Computed values

Task: estimate the LDA result for TiRh5 (Cmmm) (at 10 GPa).
Answer: volume 13.0 Å³ per atom

Task: estimate the HSE06 result for LaFeNiSi2 (I-4m2).
Answer: formation energy -0.47 eV per atom

Task: estimate the HSE06 result for In2GaNAs2 (#156).
Answer: elastic Debye temperature 287.9 K

Q: What does SevenNet-l3i5 (machine-learned potential) give for Ni2PbO4 (#227)?
A: The volume is 12.3 Å³ per atom.

Task: estimate the optB88-vdW result for Rh2Cu3 (#166).
Answer: net magnetic moment 0.33 μB per atom

Measurements on RbCuO (I4/mmm) find a volume of 22.04 Å³/atom (diffraction).
Q: What does r2SCAN give for RbCuO (I4/mmm)?
A: The volume is 21.8 Å³ per atom.

Task: estimate the HSE06 result for BaSrScSbO6 (#8).
Answer: mean distance from Sr to its 5 nearest neighbours 2.743 Å and mean distance from Ba to its 5 nearest neighbours 2.797 Å

Q: What does rVV10 give for TiPt2Se6 (#164)?
A: The lowest optical phonon at the zone centre (negative if imaginary) is 25.70 cm⁻¹.

Q: What does optPBE-vdW give for SnSi7 (#146)?
A: The volume is 20.3 Å³ per atom.

Task: estimate the r²SCAN+rVV10 result for TiMoTaSe6 (P3m1).
Answer: volume 21.5 Å³ per atom

Q: What does r²SCAN+D3(BJ) give for γ-gallium selenide (#160) (-1% uniaxial strain along [1-100])?
A: The lowest optical phonon at the zone centre (negative if imaginary) is 59.19 cm⁻¹.

Task: estimate the r2SCAN result for Ba2LuSbO6 (Fm-3m).
Answer: lattice constant a 8.365 Å, density 7.574 g/cm³ and mean distance to the nearest neighbour 2.206 Å

Task: estimate the PET-OMat-S (machine-learned potential) result for BaTiP2 (#166).
Answer: shear modulus (Hill average) 38.85 GPa, Young's modulus (Hill average) 98.24 GPa, elastic constant C11 110.1 GPa, elastic constant C12 36.86 GPa, elastic constant C13 51.44 GPa and elastic constant C33 132.3 GPa

Task: estimate the RS-DDH result for CdSbO2F (P21/m).
Answer: computed smallest direct gap 3.989 eV

Q: What does PBEsol give for NaLiPdF6 (#149) (remark: without LO-TO splitting)?
A: The highest zone-center phonon frequency is 594 cm⁻¹.

Task: estimate the r²SCAN+D3(BJ)-ATM result for YCO3F (#189).
Answer: highest zone-centre vibration of the computed cell 1504 cm⁻¹